We ran LDA on Pb$_{2}$Mg$_{2}$SSe$_{3}$ [#99] (biaxially strained by +3% in the (110) plane) and found that its m$_{h}$* (harmonic average over directions) is 0.260 mₑ, its energy relative to the unstrained structure is 17.87 meV atom⁻¹ and its half-trace of the in-plane stress tensor (compression negative) is 3.682 GPa.

When ZrTi3C2Se2 [P3m1] is calculated with PET-OMat-S (machine-learned potential), the G$_{VRH}$ is 112.0 GPa, the Hill-averaged Young's modulus is 270.3 GPa, the elastic constant C$_{11}$ is 289.4 GPa, the elastic constant C$_{12}$ is 75.87 GPa, the elastic constant C$_{13}$ is 89.54 GPa and the elastic constant C$_{33}$ is 292.5 GPa.

In experiments on TiN (Fm-3m), the volume is 9.51 Å³/atom (diffraction). When TiN [I4/mmm] is calculated with MACE-MPA-0 (machine-learned potential), the V/N is 10 Å3/atom.

We ran WC on LiBa4Nb3O12 [Im-3m] (remark: doubtful: it includes the strain energy of another functional's geometry) and found that its ΔE$_{f}$ is -3.1 eV per atom.

When Lu$_{2}$C [#164] is calculated with PET-OMat-S (machine-learned potential), the ΔE$_{f}$ is -0.4 eV per atom.

We ran MN15-L on lead nickelate [#221] and found that its near-Fermi-level density of states (DOS, window half-width ≈ 0.2 eV) is 0.600 states/eV per atom.

When In$_{2}$Ga$_{2}$NSb$_{3}$ [#99] is calculated with HSE06 (remark: doubtful: it includes the strain energy of another functional's geometry), the ΔE$_{f}$ is 0.3 eV per atom.

We ran MACE-MPA-0 (machine-learned potential) on sodium tin trichloride [#8] and found that its ΔE$_{f}$ is -1.4 eV per atom.

When PdPt5Ge3 [Amm2] is calculated with PBEsol, the ΔE$_{f}$ is -0.4 eV per atom.

When CrAlF$_{6}$ [#123] (120-degree spiral spin configuration) is calculated with HSE06, the total magnetic moment per atom is 0.0 μB per atom.

We ran r2SCAN+D3(BJ) on C$_{7}$H$_{7}$NO$_{2}$S$_{4}$ [#14] (remark: doubtful) and found that its electron effective mass m* is 3.60 mₑ.

We ran HSE06 on bismuth monotelluride [#225] (+1.5% (001) biaxial strain, out-of-plane dimension fixed) and found that its near-Fermi-level density of states (DOS, window half-width ≈ 0.2 eV) is 0.769 states/eV per atom and its mean magnitude of the group velocity on the Fermi surface is 12.30 10⁵ m/s.

When TiSnPtS$_{6}$ [#146] is calculated with r2SCAN+D3(BJ), the electron effective mass m* is 1.22 mₑ.

When In$_{4}$GeTe$_{3}$ [#139] is calculated with HSE06, the near-Fermi-level density of states (DOS, window half-width ≈ 0.2 eV) is 0.265 states/eV per atom.

In experiments on IrGe (Pnma), a = 5.6, b = 3.494, c = 6.287 Å (295 K, powder X-ray diffraction, on the paper's own axes). We ran r2SCAN on IrGe [Pnma] and found that its lattice parameter a is 5.566 Å, its unit-cell edge length b is 3.580 Å, its unit-cell parameter c is 6.280 Å, its volumetric mass density is 14.06 g/cc, its average nearest-neighbor distance is 2.479 Å and its shortest distance between iridium and a neighbouring atom is 2.479 Å.

We ran PET-MAD-S 1.6 (machine-learned potential) on FrK$_{2}$Au$_{3}$Sb$_{2}$ [#166] and found that its ΔE$_{f}$ is -0.5 eV per atom.

We ran LDA on Ir$_{2}$Co$_{3}$Rh [#25] (remark: doubtful: it includes the strain energy of another functional's geometry) and found that its ΔE$_{f}$ is 0.1 eV per atom.

When C$_{8}$H$_{18}$N$_{2}$Te$_{4}$ [#12] is calculated with r2SCAN+D3(BJ), the m$_{h}$* (harmonic average over directions) is 1.181 mₑ.

We ran r2SCAN+D3(BJ) on SrIn2O4 [R-3m] (on the lattice of SrBi2O4) and found that its average nearest-neighbor distance is 2.208 Å and its average In-site bond length (first coordination sphere) is 2.057 Å.

We ran r2SCAN+rVV10+SOC on ordered LaCuAl0.5In0.5Ga2 [Pmm2] and found that its near-Fermi-level density of states (DOS, window half-width ≈ 0.2 eV) is 0.263 states/eV per atom.

We ran HSE06+D3(BJ) on arsenic [#166] and found that its electron effective mass m* is 0.38 mₑ.

When Rb2TeCl4Br2 [I4/mmm] is calculated with HSE06, the V/N is 34 Å3/atom.

When In2Ga3Al2P7 [R3m] is calculated with r2SCAN, the V/N is 22 Å3/atom.

When NiAg$_{3}$ [#129] is calculated with MS2, the near-Fermi-level density of states (DOS, window half-width ≈ 0.2 eV) is 0.432 states/eV per atom, the degree of spin polarisation around E$_{F}$ is -26.23 % and the largest on-site spin moment is 0.595 μB.